Simulation summary

Crystal & Space group & Case & Theory & Remark & Result & experimental value \\
\hline
Cd2Hg3S2Se3 & Cm & -2.4% biaxial strain in the (100) plane & B1WC & - & computed smallest direct gap 0.484 eV & - \\
C8H6N2O2S4 & P-1 & - & r2SCANh & - & computed smallest direct gap 1.861 eV & - \\
InSe2 & P1 & - & PBEsol & doubtful: this method may have relaxed the cell to another structure than the given one & computed smallest direct gap 0.495 eV & - \\
tetragonal SrTiO3 & - & -3% biaxial strain in the (001) plane, other dimensions held & PBEsol0 & - & computed smallest direct gap 4.364 eV & unstrained SrTiO3 (perovskite, I4/mcm): band gap = 3.26 eV (single crystal, 3 K, optical absorption) \\
LaAu2GaO4 & C2/m & - & GW (G0W0@r2SCAN) & - & computed smallest direct gap 2.284 eV & - \\
C16H22O8 & P-1 & at 2 GPa & DD-r2SCANH & - & computed smallest direct gap 5.427 eV & - \\
CaNiF6 & R-3 & +3.6% biaxial strain in the (11-20) plane, other dimensions held & HSE06 & - & computed smallest direct gap 4.344 eV; median energy of the optical transitions 6.907 eV; energy relative to the unstrained cell 4.631 meV/atom; mean in-plane stress, positive in tension 1.961 GPa & - \\
Rb2Sn2AsBi & P3m1 & - & HSE06 & - & computed smallest direct gap 0.263 eV & - \\